First-principles data

According to HSE06+D3, 2H beta-GaSe has a calculated band gap of 1.92 eV. Experiment gives GaSe (P63/mmc) a band gap of 2.01 eV (295 K, photoluminescence peak).